ordered CsPbCl1.5Br1.5 in P4mm (under 2 GPa) was studied in PET-MAD-S 1.6 (machine-learned potential), where its volume equals 36.4 A^3/atom.

defect chalcopyrite ZnGa2S4 in I-4 was studied in SCAN, where its orientationally averaged effective hole mass (harmonic average) equals 0.484 m₀.

Within PBE, MgZnCu in Imma is found to have a ΔH_f of -0.19 eV per atom.

Within PBE+rVV10L, PAsO4 in Pnma (biaxial ε_∥ = -2.4%, (001) plane) is found to have an orientationally averaged effective hole mass (harmonic average) of 2.384 m₀.

Experiment gives ZnSe (zinc blende, F-43m) a highest zone-centre phonon of 205 cm⁻¹ (powder, 300 K, Raman scattering). hexagonal ZnSe was studied in PBEsol (remark: without LO-TO splitting), where its highest-frequency Γ mode without LO–TO splitting equals 212 cm-1.

Within PW91, WIrO4 in Cmmm (-0.8% uniaxial strain along [010]) is found to have a volume of 11.2 A^3/atom.

Within r²SCAN+D3(BJ), a two-dimensional structure of BN is found to have a calculated minimum direct energy gap of 5.433 eV.

Within PET-OMat-S (machine-learned potential), Ge2Sc2Te5 in P-3m1 (P-3m1 ordering, 0% unlike pairs) (remark: doubtful: it includes the strain energy of another functional's geometry) is found to have a ΔH_f of -0.60 eV per atom.